Simulation summary

intermetallic ZrNi₂ (Fd-3m)
functional: PW91
cell volume per atom: 14.1 A^3/atom
measured: volume 13.78 Å³/atom (diffraction)

wurtzite GaP (P6₃mc), +2% (10-10) biaxial strain
functional: vdW-DF-cx
cell volume per atom: 21.4 A^3/atom
measured: unstrained GaP (F-43m): volume 20.24 Å³/atom (diffraction)

AuAgI₂ (gold silver iodide) (R3m)
functional: MACE-MPA-0 (machine-learned potential)
cell volume per atom: 35.6 A^3/atom

HfZrO₄ (hafnium zirconium oxide) (Pc)
functional: r²SCAN
cell volume per atom: 11.6 A^3/atom